Calculated properties

1. CaPt5 (P6/mmm): DFT-r2SCAN ab-plane electron-phonon resistivity at 300 K 20.38 μΩ·cm, total EPC strength λ 0.364, electron mean free path λ (300 K) 7.616 nm
2. Ge2LaSi2 (P-3m1), on the lattice of LaAl2Ge2: DFT-PBEsol ab-plane electron-phonon resistivity at 300 K 49.46 μΩ·cm, ρph(300 K) along c 57.30 μΩ·cm, total EPC strength λ 1.170, electron mean free path λ (300 K) 2.876 nm
3. C2NbTi (P4/mmm): DFT-r2SCAN ab-plane electron-phonon resistivity at 300 K 19.54 μΩ·cm, ρph(300 K) along c 16.77 μΩ·cm, total EPC strength λ 0.586, electron mean free path λ (300 K) 5.557 nm
4. AlB2-type B2Nb (P6/mmm): DFT-r2SCAN ab-plane electron-phonon resistivity at 300 K 9.837 μΩ·cm, ρph(300 K) along c 9.787 μΩ·cm, total EPC strength λ 0.802, electron mean free path λ (300 K) 6.699 nm; vs experiment: resistivity = 32 μΩ cm (300 K), resistivity = 12 μΩ cm (295 K, handbook value), electron–phonon coupling constant = 0.36 (polycrystal, by McMillan's formula, McMillan formula from calorimetric Tc and Debye temperature)
5. CHfN2Ti2 (P3m1): DFT-r2SCAN ab-plane electron-phonon resistivity at 300 K 25.62 μΩ·cm, ρph(300 K) along c 26.29 μΩ·cm, total EPC strength λ 0.723, electron mean free path λ (300 K) 3.992 nm